Calculated properties

crystal; space group; system; theory; remark; result; observed
Al3PBiSb; #156; -; PBE; -; minimum optical phonon frequency ω_min at the Γ point (imaginary modes negative) 38.18 cm⁻¹; -
ordered Ga0.625Al0.375N; #156; +0.5% strain applied along the [1-100] axis; PBEsol; -; CBM effective mass 0.23 m_0; -
Lu2TiAlO6; #225; -; PBEsol; -; "D_calc 8.233 g/cc; ⟨d_NN⟩ 1.999 angstrom; unit-cell edge length a 7.490 angstrom; mean bond length between the Lu site and its 12 nearest neighbours 2.648 angstrom"; -
cubic perovskite LaAlO3; -; (111) biaxial strain, ε = +2%; PBE; doubtful; harmonic average of the effective mass of holes over crystal directions 0.873 m_0; -
ordered Sn0.25Si0.75; #115; in the unit cell of GeSi3; GFN1-xTB (tight binding); -; "elastic stiffness coefficient c11 155.1 GPa; elastic stiffness coefficient c12 80.23 GPa; elastic stiffness coefficient c13 99.73 GPa; elastic stiffness coefficient c33 141.5 GPa; elastic stiffness coefficient c44 -18.13 GPa"; -
NbWCP; Pmma; -; SCAN; -; calculated band gap E_g 0.00 eV; -
HfTaNbC3; #156; -2% strain applied along the [0001] axis; MACE-MPA-0 (machine-learned potential); -; "total energy per atom referenced to zero strain 7.078 meV per atom; tension-positive uniaxial stress -9.708 GPa"; -
ordered Hf0.5Ti0.5N; #123; +2% (001) biaxial strain, out-of-plane dimension fixed; PBEsol; -; "N(E) within ~0.2 eV of E_F 0.420 states/eV per atom; average v_F 7.237 10⁵ m/s; average in-plane stress (σ_xx + σ_yy)/2 (tensile > 0) 12.77 GPa"; -
ZrO2; P42/nmc; +2.4% biaxial strain in the (001) plane; GW (G₀W₀@LDA); -; calculated minimum direct energy gap 5.297 eV; ZrO2 (tetragonal, P42/nmc): smallest direct gap = 5.87 eV (film, nanostructure, 5 nm layers in Al2O3 nanolaminate, Al2O3 absorption subtracted, optical transmission and reflection)
Cu2HgSnS4; I-42m; -; r2SCAN; -; enthalpy of formation -0.41 eV per atom; -
PbH4; #63; -; r²SCAN+rVV10; doubtful: it includes the strain energy of another functional's geometry; enthalpy of formation 0.17 eV per atom; -
V2InSbO6; #1; -; PBE+U; -; maximum spin magnetic moment on a single atom 2.630 μB; -
MnWCoNi; #69; (001) biaxial strain, ε = +0.75%; LDA; -; "unit-cell edge length a 4.978 angstrom; unit-cell parameter b 7.394 angstrom; c-axis length 9.843 angstrom; D_calc 13.07 g/cc; ⟨d_NN⟩ 2.400 angstrom; minimum distance from W to its nearest neighbors 2.428 angstrom"; -
CoTiCu2; #47; -; MACE-MPA-0 (machine-learned potential); -; "Voigt–Reuss–Hill shear modulus 35.28 GPa; isotropic Young's modulus in the Voigt–Reuss–Hill (VRH) scheme 97.23 GPa; ν (Hill average) 0.378; longitudinal sound speed in the polycrystalline material 4.862 km/s; v_t (polycrystal) 2.153 km/s; θ_D from the mean sound velocity 309.6 K"; -
CdPbS2; #123; at 2 GPa; PBEsol+D3(BJ); -; average volume per atom 21.3 Å^3/atom; -
CoCu; #221; -; PBE; -; "N(E) within ~0.2 eV of E_F 0.832 states/eV per atom; average v_F 3.252 10⁵ m/s; degree of spin polarisation around E_F -68.05 %; maximum spin magnetic moment on a single atom 1.459 μB"; -
FeSb2F12; I-42d; -; PBE+U; -; maximum spin magnetic moment on a single atom 3.810 μB; -
cubic Fe3O4; -; -; PBE; -; "N(E) within ~0.4 eV of E_F 0.488 states/eV per atom; maximum spin magnetic moment on a single atom 3.512 μB"; ordered moment = 3.7 μB (powder, for Fe, 298 K, B (octahedral) site, room temperature uncertain)
CSi3O8; C2/m; -; WC; doubtful: it includes the strain energy of another functional's geometry; enthalpy of formation -1.82 eV per atom; -
Rb4TiPtBr12; #164; -; PET-MAD-S 1.6+D3(BJ) (machine-learned potential); -; "Voigt–Reuss–Hill shear modulus 6.53 GPa; isotropic Young's modulus in the Voigt–Reuss–Hill (VRH) scheme 17.16 GPa; elastic stiffness coefficient c11 37.66 GPa; elastic stiffness coefficient c12 12.00 GPa; elastic stiffness coefficient c13 4.37 GPa; elastic stiffness coefficient c33 26.43 GPa"; -
In3GaSe3S; -; 2D sheet, both in-plane lattice constants changed by -1.2%; revPBE+D3(BJ); -; harmonic average of the effective mass of holes over crystal directions 0.300 m_0; -
WReS4; #164; -; PBE+D3(BJ); doubtful; N(E) within ~0.4 eV of E_F 0.447 states/eV per atom; -
Si4C3Ge; Pmm2; at 2 GPa; rev-vdW-DF2; -; "unit-cell edge length a 2.812 angstrom; unit-cell parameter b 3.016 angstrom; c-axis length 12.63 angstrom; D_calc 3.426 g/cc; ⟨d_NN⟩ 1.961 angstrom; minimum distance from Si to its nearest neighbors 1.823 angstrom"; -
LuF3; #164; -; PET-OMat-S+D3(BJ) (machine-learned potential); -; average volume per atom 13.6 Å^3/atom; -
HfTiCN; #156; -; LDA; -; "N(E) within ~0.2 eV of E_F 0.402 states/eV per atom; average v_F 3.994 10⁵ m/s"; -
ordered GeS0.5Se0.5; #31; (010) biaxial strain, ε = +1.2%; GW (G₀W₀@PBE); -; calculated minimum direct energy gap 1.523 eV; unstrained GeS0.5Se0.5 (alloy, Pnma): smallest direct gap = 1.38 eV (polarised absorption and photoreflectance)
ordered Mg0.4Zn0.6O; #119; -; PBEsol; -; "unit-cell edge length a 3.237 angstrom; c-axis length 22.65 angstrom; D_calc 4.545 g/cc; ⟨d_NN⟩ 1.972 angstrom"; -
AuInS2; P3m1; -; PBE; doubtful; average v_F 3.977 10⁵ m/s; -
WSe2; -; sheet; PBE0@PBE; -; calculated minimum direct energy gap 2.676 eV; -
Pb2TiRuO6; #25; -; SevenNet-0 (machine-learned potential); -; enthalpy of formation -1.66 eV per atom; -
In; Fm-3m; -; PET-MAD-S 1.6 (machine-learned potential); -; "elastic stiffness coefficient c11 35.07 GPa; elastic stiffness coefficient c12 40.29 GPa; elastic stiffness coefficient c44 2.96 GPa"; -
Ga3PAs2; #44; -; GFN1-xTB (tight binding); -; ΔE vs. Pmn21 order -4.244 meV per atom; -